Calculated properties

## Hf2ZrIrN (Cmcm, No. 63)
r2SCAN results
mean atomic volume: 17 A^3/atom

## Hg2AlGa3Se4 (Cm, No. 8)
PET-MAD-S 1.6 (machine-learned potential) results
mean atomic volume: 27 A^3/atom

## Co (P6/mmm)
MEAM (force field) results
mean atomic volume: 11 A^3/atom
lab value: Co (Fm-3m): volume 11.17 Å³/atom (diffraction)

## NiIn2 (Fddd)
MACE-MPA-0 (machine-learned potential) results
mean atomic volume: 19 A^3/atom